GaAl2BSb4 (Amm2) was studied in PET-OMAD-S (machine-learned potential), where its volume equals 25.9 Å³/atom.
SrAu2Al3 (P6/mmm) was studied in r2SCAN, where its volume equals 19.9 Å³/atom.
Within rVV10, AlGaSnI6 (R3) is found to have a volume of 40.5 Å³/atom.
Ti (P6/mmm) was studied in r2SCAN, where its volume equals 17.0 Å³/atom. Measurements on Ti (P63/mmc) find a volume of 17.64 Å³/atom (diffraction).
Within LDA, MgZrIrIn (F-43m) is found to have a volume of 17.1 Å³/atom.
Within HSE06, BaAgSn (C2) is found to have a volume of 30.3 Å³/atom.
Within PET-OMAD-S (machine-learned potential), PtCu3 (Pmmm) is found to have a volume of 12.4 Å³/atom.
ordered Ge0.75Si0.25 (R3m) was studied in Tersoff (force field), where its volume equals 21.9 Å³/atom.